First-principles data

BaMg2Bi2 (C2/m) / DFT (LDA) / average volume per atom 32.3 Å³ per atom [measured: BaMg2Bi2 (P-3m1): volume = 33.63 Å³/atom (diffraction)]
lanthanum hexaboride (#221), (001) in-plane biaxial strain of -2.4% / DFT-r2SCAN / average volume per atom 9.8 Å³ per atom [measured: unstrained LaB6 (Pm-3m): volume = 10.26 Å³/atom (diffraction)]
zinc blende gallium arsenide, (111) in-plane biaxial strain of -3% / DFT-PBE / average volume per atom 22.9 Å³ per atom [measured: unstrained GaAs (F-43m): volume = 22.59 Å³/atom (diffraction)]
ZnTe (F-43m) / DFT (LDA) / average volume per atom 27.1 Å³ per atom [measured: volume = 28.22 Å³/atom (diffraction)]
tetragonal PTO (#99), (001) in-plane biaxial strain of +0.8% / PW91+SOC (remark: doubtful: it relaxed to a cell whose proportions differ from the given one's by over 8%) / average volume per atom 14.0 Å³ per atom [measured: unstrained PbTiO3 (P4mm): volume = 12.63 Å³/atom (diffraction)]
C15 YIr2 / WC / average volume per atom 17.6 Å³ per atom [measured: volume = 17.58 Å³/atom (diffraction)]
AuIn2 (#225), uniaxially strained by -0.5% along [001] / SevenNet-0 (machine-learned potential) / average volume per atom 24.9 Å³ per atom [measured: unstrained AuIn2 (Fm-3m): volume = 22.91 Å³/atom (diffraction)]
SrGa4 (#139) / MACE-MPA-0 (machine-learned potential) / average volume per atom 21.8 Å³ per atom [measured: volume = 21.19 Å³/atom (diffraction)]
zinc blende cadmium sulphide (#216) / DFT-PBEsol / average volume per atom 24.6 Å³ per atom [measured: volume = 24.81 Å³/atom (diffraction)]
cubic boron phosphide, uniaxially strained by -0.5% along [111] / DFT (LDA) / average volume per atom 11.3 Å³ per atom [measured: unstrained BP (F-43m): volume = 11.68 Å³/atom (diffraction)]
ZrTaGe2 (#123) / DFT-PBEsol / average volume per atom 18.5 Å³ per atom
D022 tantalum trialuminide (#139) / PET-OMAD-S (machine-learned potential) / average volume per atom 15.6 Å³ per atom [measured: volume = 15.75 Å³/atom (293 K, diffraction)]